Computed values

DFT (PBEsol) predicts that Ag2SiSSe2 (space group Cmc21) has a volume of 22.5 Å³/atom.
DFT (r2SCAN) predicts that SnAl₆Ag (space group P4/mmm) (remark: doubtful) has a density of states within about 0.2 eV of the Fermi level of 0.395 states/eV per atom.
TM predicts that Cu₅Rh (space group Amm2) has a density of states within about 0.2 eV of the Fermi level of 0.615 states/eV per atom.
MS1 gives Mg₂GaZr (space group I4/mmm) a density of states within about 0.2 eV of the Fermi level of 0.913 states/eV per atom and a mean Fermi velocity of 3.517 10⁵ m/s.
PBEsol+SOC gives Co4Cu3Pd (space group P-6m2) a density of states within about 0.2 eV of the Fermi level of 1.121 states/eV per atom, a largest spin moment on one atom of 1.691 μB and a largest orbital moment on one atom, in size of 0.070 μB.
OFR2 gives Ru₃HfC (space group Pm3̄m) (+0.8% biaxial strain in the (110) plane) a calculated band gap of 0.00 eV.
DFT (r2SCAN) predicts that Al₄Co₂RhRu (space group I4/mmm) has an energy of formation of -0.76 eV/atom.
DFT (PBEsol) gives ZrHfSbP (space group P6̄m2) (on the lattice of HfZrAsP) a bulk modulus of 184 GPa.
PET-OMat-S (machine-learned potential) gives AgRb₃H₄ (space group Imm2) an energy of formation of -0.09 eV/atom.
DFT (r2SCAN) gives CaGe2O5 (space group P-1) (+2% biaxial strain in the (010) plane) a volume of 11.8 Å³/atom. Measurements on unstrained CaGe2O5 (P-1) find a volume of 11.35 Å³/atom (diffraction).
DFT (PBEsol) predicts that α-SnS (space group Pnma) (+1.6% biaxial strain in the (001) plane, other dimensions held) (remark: doubtful: it relaxed to a cell whose proportions differ from the given one's by over 8%) has a calculated smallest direct gap of 0.807 eV. As measured, unstrained SnS (orthorhombic, Pnma) has a smallest direct gap of 1.3 eV (approximate).
HSE12s predicts that Sr3Ga (space group P4/mmm) (remark: doubtful) has a mean Fermi velocity of 3.849 10⁵ m/s.
DFT (PBEsol) predicts that MgRbCsH₄ (space group Cmcm) has a transverse speed of sound in a polycrystal of 2.041 km/s and an elastic Debye temperature of 256.5 K.
BEEF-vdW gives ZrW₃S₈ (space group P6̄m2) a volume of 20.5 Å³/atom.
GFN1-xTB (tight binding) gives Pb4SSeTe2 (space group Imma) (+4.5% shear strain between [010] and [001]) an energy relative to the unstrained cell of 2.872 meV/atom and a shear stress of 0.753 GPa.
SevenNet-0 (machine-learned potential) gives CoFe₅MnGe (space group P2/m) (P2/m order with 32% unlike pairs) an energy of formation of -0.10 eV/atom.
hybrid DFT (HSE06) gives Cd₅MgO₆ (space group P31m) (remark: doubtful: it includes the strain energy of another functional's geometry) an energy of formation of -1.30 eV/atom.
hybrid DFT (HSE06) gives TiZrHf₂O₈ (space group Pm) (+3% uniaxial strain along [001]) a calculated smallest direct gap of 5.259 eV.
MACE-MPA-0 (machine-learned potential) gives BiTaNa₂S₆ (space group R3̄) a shear modulus (Hill average) of 8.37 GPa, a Young's modulus (Hill average) of 23.18 GPa, a Poisson's ratio (Hill average) of 0.386, a longitudinal speed of sound in a polycrystal of 3.174 km/s, a transverse speed of sound in a polycrystal of 1.370 km/s and an elastic Debye temperature of 161.1 K.
MACE-MPA-0 (machine-learned potential) predicts that Hf₄C₃Se (space group Cmmm) (remark: without LO-TO splitting) has a top optical phonon of 558 cm-1.
DFT (LDA) predicts that C₁₀F₈ (space group P2₁/c) (at 0.5 GPa) has a calculated band gap of 2.92 eV.
HSE12s gives Mn2Rh3Ge (space group P63/mmc) (on the lattice of Mn2Co3Ge) a net moment of 1.52 μB/atom.
LDA (VWN) gives Ni2CuSn (space group P4/mmm) a density of states within about 0.2 eV of the Fermi level of 0.553 states/eV per atom and a mean Fermi velocity of 4.666 10⁵ m/s.
PET-OMat-S (machine-learned potential) predicts that Al₃Co₂Fe₂Si (space group P4/mmm) (P4/mmm order with 8% unlike pairs) has a volume of 11.4 Å³/atom.